DFT results

[DD-r2SCANH] YGaAl₂N₄ in Pmm2, #25, in the ScGaAl₂N₄ lattice: calculated bandgap energy = 3.39 eV
[LDA] 2H-WTe₂, uniaxial strain ∥ [0001]: +1.6%: frequency of the lowest Γ-point optical mode (negative values denote imaginary frequencies) = 22.97 cm⁻¹
[PBEsol] Ta₂O₅ in Cmmm, #65, (100) in-plane biaxial strain of +3.6% (remark: without LO-TO splitting): highest Γ-point phonon frequency = 794 cm⁻¹
[revTPSS] Cu2ZnCl4 in P-42m: direction-averaged hole mass m_h (harmonic mean) = 1.917 m_0
[r2SCAN] TlCu₂NbS₄ in Ama2, #40: atomic volume = 23.4 Å3/atom
[r2SCAN] CaTlInCl₄ in Cm, #8: mean high-frequency relative permittivity = 3.470, n_∞ (orientational average) = 1.863
[HSE06] Mg₂SnSiN₄ in I4̄2m, #121, at a pressure of 4 GPa: calculated bandgap energy = 2.83 eV
[HSE06] Hf₂InC in R3m, #160: enthalpy of formation = -0.80 eV/atom
[r2SCAN] SrGaSi in I4₁md, #109: atomic volume = 23.6 Å3/atom
[HSE06] HfZr2RuN4 in I4/mmm (remark: doubtful: it includes the strain energy of another functional's geometry): enthalpy of formation = -1.27 eV/atom
[r2SCAN] NbSi₃CGe₃ in Pmm2, #25: enthalpy of formation = 0.23 eV/atom
[PBEsol] SrCa₂Sb₂ in P3̄m1, #164: average electron effective mass = 0.54 m_0
[r2SCAN] KHgSb in P6₃/mmc, #194: calculated bandgap energy = 0.00 eV [lab value: band gap 0.2 eV (roughly, an indirect gap, at 10 K, by angle-resolved photoemission, on a single crystal)]
[HSE06] InAl₂Ga₂As₅ in Imm2, #44: enthalpy of formation = -0.50 eV/atom
[optPBE-vdW] Fe3MgSn2 in P6/mmm: atomic volume = 17.9 Å3/atom
[SG4] Ta₃Pt₄Cu in Pmmm, #47, in the Ta₃Ru₄Cu lattice: average DOS within approximately ±0.2 eV of the Fermi level = 0.687 states/eV per atom